a (0 1 0)-oriented Sn2Th surface [Cmcm] was studied in r2SCAN, where its work function equals 3.97 eV.

The (130) surface of Zr3CAs [Cmcm] was studied in r2SCAN, where its surface energy equals 1.64 J/m².

Within r2SCAN+rVV10, AlCdSbS [Cc] is found to have an electrons' least distance to the next band, among the states near their edge of 0.57 eV, an electron mass in the lightest direction of 0.13 mₑ, an electron mass in the heaviest direction of 0.15 mₑ, a distance from the electrons' edge to the other spin's of 0.00 eV, an electrons' distance to the next band at their edge of 0.64 eV and a holes' least distance to the next band, among the states near their edge of 0.49 eV.

Within r2SCAN, the (111) surface of ZrTi2Ge [P42/n] is found to have a surface energy of 1.90 J/m².

Within r2SCAN, a (0 1 0)-oriented Ti4N surface [Pmna] (remark: on (010), with the saddle 1.07 eV below the gas) is found to have a barrier to splitting gaseous H2O in r2SCAN of 0.00 eV.

Within r2SCAN, Ba2GeP2 [P21/c] is found to have an energy of formation of -1.05 eV per atom.

Within r2SCAN, PtHfLa [P4/nmm] is found to have a bulk modulus of 96 GPa.

Co7HgSr16Te8O48 [P-1] was studied in r2SCAN+U, where its computed band gap equals 2.27 eV.

a (1 1 0)-oriented AlSb surface [F-43m] (against: ZnTe) was studied in band alignment (HSE06, as a correction to r2SCAN+rVV10), where its barrier for electrons from ZnTe by HSE06 equals -0.15 eV, its barrier for holes from ZnTe by HSE06 equals -0.47 eV and its limiting barrier from ZnTe by HSE06 equals -0.47 eV.

a (0001)-oriented BiTlSe2 surface [R-3m] was studied in r2SCAN, where its ionization potential equals 4.35 eV.

Interstitial H in rock-salt CrN was studied in r2SCAN, where its binding energy of one added H atom equals -2.17 eV, its volume that one added H atom takes up equals 4.2 Å³ and its change of the cell's net moment with one H atom added equals 0.10 μB.

a (0 0 1)-oriented AlGa2AsSe3 surface [Cm] was studied in r2SCAN, where its surface energy equals 0.50 J/m².

scheelite-type VYO4 was studied in r2SCANh, where its computed least direct gap equals 4.15 eV, its density equals 4.81 g/cm³ and its energy above competing phases equals 25 meV/atom. When VYO4 (I41/amd) is measured, the optical gap is 3.7 eV (powder, 295 K, inflection point of the photoluminescence excitation edge) and the density is 4.22 g/cm³ (298 K).

Within HSE06, InPS4 [I-4] is found to have a computed band gap of 3.46 eV. In experiments on it, the band gap is 3.44 eV.

Within r2SCAN+U, YFeW2O8 [P-1] is found to have a volume of 11.8 Å³ per atom.

Within r2SCAN+rVV10, InCd3SbTe3 [R3m] is found to have an energy of formation of -0.39 eV per atom.

TaInO3 [C2/m] was studied in a calculation of effective masses (r2SCAN on HSE06's structure, without spin-orbit coupling), where its distance from the electrons' edge to the other spin's equals 0.00 eV, its electrons' distance to the next band at their edge equals 0.66 eV, its holes' least distance to the next band, among the states near their edge equals 0.21 eV, its hole mass in the lightest direction equals 1.18 mₑ, its hole mass in the heaviest direction equals 6.68 mₑ and its distance from the holes' edge to the other spin's equals 0.00 eV.

Within r2SCAN, Nb8Ti8TlSb7O48 [P1] is found to have a computed band gap with spin-orbit coupling of 1.29 eV.

Within r2SCAN+U, α-GaAgO2 is found to have a computed band gap of 1.10 eV. Measurements on it find an optical gap of 2.4 eV (powder, optical onset).

AlBe2AgTe4 [I-4] was studied in r2SCAN+rVV10, where its energy of formation equals -0.40 eV per atom.

Within PBEsol, a (3 2 1)-oriented Al4Nb2Sc surface [I4/mmm] is found to have a surface energy of 2.07 J/m².

The (11-20) surface of K6CdTe4 [P63mc] was studied in r2SCAN, where its surface energy equals 0.24 J/m².

Within HSE06, ErBiO3 [R3c] (remark: 4f levels left out) is found to have a computed least direct gap of 4.41 eV.

Within r2SCAN+rVV10, a (11-22)-oriented Zr2Y3Sb3 surface [P6_3/mcm] is found to have a work function of 3.42 eV.

a (2 1 1)-oriented SnGaCuS4 surface [I-4] was studied in r2SCAN (remark: may be polar), where its surface energy equals 0.59 J/m².

Cu2BaO2 [I4_1/amd] was studied in r2SCAN+U, where its shear modulus equals 23 GPa and its Young's modulus equals 63 GPa.

Sr6ScAlB6O18 [R-3] was studied in HSE06, where its computed band gap equals 6.89 eV.

The (001) surface of TiAg3 [P4/nmm] was studied in the study of adsorption in HSE06+D4 (starting from r2SCAN's structures) (remark: on one of two sides that nearly tie), where its adsorption energy of H by HSE06+D4 equals 0.04 eV.

AlRu48W15 [Fmm2] was studied in r2SCAN, where its bulk modulus equals 327 GPa.

Within r2SCAN, Sc2RbCl6 [C2/m] is found to have a largest atomic moment of 0.32 μB and a magnetisation of 0.00 T.

ZnMg2BN3 [P6_3/mmc] was studied in r2SCAN, where its net moment equals 0.00 μB per atom.

The (100) surface of TiO(SO4) [Pnma] was studied in r2SCAN+rVV10, where its ionization potential equals 8.75 eV.